Calculated properties

Q: What does hybrid DFT (HSE06) give for Sc$_2$S$_3$ (C2/m) (remark: without LO-TO splitting)?
A: The highest zone-center phonon frequency is 378 cm⁻¹.

Task: estimate the DFT (PBEsol) result for Nb$_2$MoO$_8$ (P1) (+0.8% isotropic strain within the (001) plane) (remark: without LO-TO splitting).
Answer: highest zone-center phonon frequency 943 cm⁻¹

Task: estimate the DFT (PBEsol) result for Cs$_5$AgCl$_4$ (I4/mmm) (uniaxial strain ∥ [001]: -1.6%) (remark: without LO-TO splitting).
Answer: highest zone-center phonon frequency 143 cm⁻¹

Task: estimate the DFT (r2SCAN) result for ScTiMn4 (F-43m) (remark: doubtful; without LO-TO splitting).
Answer: highest zone-center phonon frequency 352 cm⁻¹

Task: estimate the GFN1-xTB (tight binding) result for BeCu$_2$Cl$_4$ (I$\bar{4}$2m) (under 4 GPa) (remark: without LO-TO splitting).
Answer: highest zone-center phonon frequency 573 cm⁻¹

Measurements on unstrained InSb (F-43m) find a highest zone-centre phonon of 184.8 cm⁻¹.
Task: estimate the DFT (r2SCAN) result for zinc blende InSb (+3% isotropic strain within the (001) plane) (remark: without LO-TO splitting).
Answer: highest zone-center phonon frequency 168 cm⁻¹

Task: estimate the DFT (r2SCAN) result for ZrMo$_2$N (P4/nmm) (remark: doubtful; without LO-TO splitting).
Answer: highest zone-center phonon frequency 554 cm⁻¹

Task: estimate the PET-OMAD-S+D3(BJ) (machine-learned potential) result for Cd$_3$HgS$_3$Se (P3m1) (remark: without LO-TO splitting).
Answer: highest zone-center phonon frequency 300 cm⁻¹